{"formula": "Tl2YNpO6", "sg": "Fm-3m, cubic", "xc": "r2SCAN", "cell volume per atom [A^3/atom]": 15.9}
{"formula": "BaTcO4Cl", "sg": "C2/m, monoclinic", "xc": "r2SCAN", "cell volume per atom [A^3/atom]": 23.3}
{"formula": "C4H5AgN4O3", "sg": "P21, monoclinic", "xc": "r²SCAN+rVV10", "cell volume per atom [A^3/atom]": 9.9}
{"formula": "SrCa2LaS4", "sg": "P2/m, monoclinic", "xc": "r2SCAN", "cell volume per atom [A^3/atom]": 24.7}
{"formula": "BiH4Cl", "sg": "P21/m, monoclinic", "xc": "r²SCAN+rVV10", "cell volume per atom [A^3/atom]": 16.5}
{"formula": "Rb3Ag2MnBr8", "sg": "P-3m1, trigonal", "xc": "r²SCAN+U+rVV10", "cell volume per atom [A^3/atom]": 33.2}
{"formula": "KCoTiO4", "sg": "I-4, tetragonal", "xc": "r²SCAN+U", "cell volume per atom [A^3/atom]": 17.2}
{"formula": "SrSn(SO4)2", "sg": "P-3, trigonal", "xc": "r2SCAN", "cell volume per atom [A^3/atom]": 15.5}
{"formula": "Hf3Ge", "sg": "P42/n, tetragonal", "xc": "r2SCAN", "cell volume per atom [A^3/atom]": 20.2}
{"formula": "Li2AgHgF6", "sg": "P1", "xc": "r2SCAN", "cell volume per atom [A^3/atom]": 12.7}
{"formula": "ScPtGaGe", "sg": "C2/m", "xc": "r2SCAN", "cell volume per atom [A^3/atom]": 16.9}
{"formula": "SrAg4Bi", "sg": "F-43m, cubic", "xc": "r2SCAN", "cell volume per atom [A^3/atom]": 22.4}
{"formula": "NbRh2Pt", "sg": "P4/mmm, tetragonal", "xc": "r2SCAN", "cell volume per atom [A^3/atom]": 14.8}
{"formula": "Pa2H4Te3", "sg": "C2/m, monoclinic", "xc": "r2SCAN", "cell volume per atom [A^3/atom]": 16.9}
{"formula": "K2HgSnSb2", "sg": "P3m1, trigonal", "xc": "r²SCAN+rVV10", "cell volume per atom [A^3/atom]": 35.4}
{"formula": "Mn3Pt4Ga", "sg": "I4/mmm, tetragonal", "xc": "r2SCAN", "cell volume per atom [A^3/atom]": 14.7}
{"formula": "La9AlSn2", "sg": "P4/mmm, tetragonal", "xc": "r2SCAN", "cell volume per atom [A^3/atom]": 31.8}
{"formula": "PbUF6", "sg": "Fm-3m, cubic", "xc": "r²SCAN+U", "cell volume per atom [A^3/atom]": 25.0}
{"formula": "Y12Co5Sn", "sg": "Immm, orthorhombic", "xc": "r2SCAN", "cell volume per atom [A^3/atom]": 24.8}
{"formula": "Ag2Ni2TeO6", "sg": "C2/m, monoclinic", "xc": "r²SCAN+U", "cell volume per atom [A^3/atom]": 12.5}
{"formula": "Cu7Au", "sg": "Fm-3m", "xc": "r2SCAN", "cell volume per atom [A^3/atom]": 12.3}
{"formula": "C3H4N2OS", "sg": "P21/c, monoclinic", "xc": "r²SCAN+rVV10", "cell volume per atom [A^3/atom]": 10.1, "lab value": "volume 10.45 Å³/atom (128 K, diffraction)"}
{"formula": "AcZnIO6", "sg": "P312", "xc": "r2SCAN", "cell volume per atom [A^3/atom]": 14.3}
{"formula": "Cs2Dy2HfS6", "sg": "C2/m", "xc": "r²SCAN+rVV10", "cell volume per atom [A^3/atom]": 29.3}